Simulation summary

Within rev-vdW-DF2, rocksalt EuO is found to have an isotropic shear modulus of 67.7 GPa, an E_iso of 168 GPa, a Poisson's ratio (polycrystalline average) of 0.238, an elastic tensor component C11 of 226 GPa, an elastic tensor component C12 of 46.9 GPa and an elastic tensor component C13 of 46.9 GPa. Experimentally, it has a C11 of 192 GPa (single crystal, 78 K, ultrasonic velocities) and a C12 of 42.5 GPa (single crystal, 78 K, ultrasonic velocities).
scheelite-type SrMoO4 (I41/a) was studied in BLYP, where its ε_∞ equals 3.46.
tetragonal MnGeP2 (I-42d) was studied in AM05, where its formation enthalpy equals -0.03 eV atom⁻¹.
Within HSE06+D3, tetragonal RbH2PO4 is found to have a theoretical min. direct gap of 7.50 eV.
Within LAK, alpha-SbO2 is found to have a lattice parameter a of 5.519 Å, a b-axis lattice constant of 4.890 Å and a c lattice constant of 11.968 Å. Experiment gives it a = 5.444, b = 4.809, c = 11.769 Å (cervantite (orthorhombic), 300 K, powder XRD full-profile refinement, on the paper's own axes).
orthorhombic PrLuSe3 (Cmcm) was studied in r2SCAN+rVV10, where its lattice parameter a equals 4.020 Å, its b-axis lattice constant equals 13.026 Å and its c lattice constant equals 9.926 Å. Measurements on PrLuSe3 (Cmcm) find a = 4.005, b = 12.996, c = 9.865 Å (193 K, diffraction, on the paper's own axes).
Within DFT-PBE, cubic perovskite EuTiO3 is found to have a theoretical band gap of 0.00 eV.
perovskite KCuF3 (I4/mcm) was studied in B3LYP, where its cell volume per atom equals 14.2 Å³ per atom. Measurements on it find a volume of 13.49 Å³/atom (diffraction).
Within r2SCAN with independent particles and HSE06's gap, where absorption reaches 1 per μm, monoclinic BaIn2O4 (P2_1/c) (with r2SCAN cell and atomic positions) is found to have a theoretical optical gap E_opt of 3.16 eV. Experimentally, BaIn2O4 (P21/c) has a band gap of 2.8 eV (monoclinic, powder, diffuse reflectance).
Within HSE06+D3, orthorhombic KVO3 (Pbcm) is found to have an ε_∞ of 3.03.
tetragonal Tl2Ba2CaCu2O8 (I4/mmm) was studied in optB86b-vdW, where its cell volume per atom equals 14.7 Å³ per atom. In the lab, it shows a volume of 14.52 Å³/atom (diffraction).
orthorhombic BaSO4 (Pnma) was studied in r2SCAN+D3, where its lattice parameter a equals 8.869 Å, its b-axis lattice constant equals 5.420 Å and its c lattice constant equals 7.141 Å. Experiment gives BaSO4 (Pnma) a = 8.872, b = 5.452, c = 7.149 Å (powder XRD at ambient conditions, on the paper's own axes).
ilmenite NiTiO3 was studied in r2SCAN+D4 (remark: the highest of several in any direction; with HSE06's ε∞), where its zone-centre longitudinal optic mode frequency equals 804 1/cm.
Within AM05, argyrodite-type Ag7AsS6 is found to have a theoretical min. direct gap of 0.52 eV.
Within B3LYP, IrSb3 (Im-3) is found to have a theoretical band gap of 0.69 eV.
Within rVV10, rocksalt NaH is found to have a theoretical band gap of 3.85 eV.
rocksalt NbN was studied in RPBE, where its isotropic shear modulus equals 122 GPa, its E_iso equals 322 GPa, its Poisson's ratio (polycrystalline average) equals 0.318, its elastic tensor component C11 equals 632 GPa, its elastic tensor component C12 equals 126 GPa and its elastic tensor component C13 equals 126 GPa. Measurements on NbN (Fm-3m) find a shear modulus of 165 GPa (Voigt average of elastic constants measured by neutron scattering), a Young's modulus of 400 GPa (sound velocity), a Poisson's ratio of 0.26 (sound velocity), a C11 of 608 GPa (295 K, neutron scattering) and a C12 of 134 GPa (295 K, neutron scattering).
orthorhombic CaZn2 (Imma) was studied in vdW-DF3-opt2, where its isotropic shear modulus equals 24.4 GPa, its E_iso equals 62.7 GPa, its Poisson's ratio (polycrystalline average) equals 0.284, its elastic tensor component C11 equals 108 GPa, its elastic tensor component C12 equals 17.2 GPa and its elastic tensor component C13 equals 37.9 GPa.
Within revPBE, LaRhO3 (Pnma) is found to have a cell volume per atom of 13.0 Å³ per atom. When it is measured, the volume is 12.43 Å³/atom (294 K, diffraction).
Er3Al5O12 garnet was studied in vdW-DF-cx, where its cell volume per atom equals 10.7 Å³ per atom. In the lab, it shows a volume of 10.75 Å³/atom (295 K, diffraction).
double perovskite Cs2NaFeCl6 (Fm-3m) was studied in r2SCAN+D4, where its formation enthalpy equals -1.89 eV atom⁻¹.
Within r2SCAN+D3, monoclinic CrCl3 (remark: D3 may have made this false) is found to have a spin contribution to the Cr magnetic moment of 2.70 μ_B. In the lab, CrCl3 (vacancy-ordered CdCl2 type) shows an ordered moment of 3 μB (for Cr).
orthorhombic Cs2HgSn3S8 (P2_12_12_1) was studied in r2SCAN+rVV10, where its cell volume per atom equals 30.1 Å³ per atom. Measurements on it find a volume of 30.25 Å³/atom (293 K, diffraction).
Within DFT-PBE, half-Heusler HfCoSb is found to have a lattice parameter a of 6.071 Å. When it is measured, a = 6.04 Å.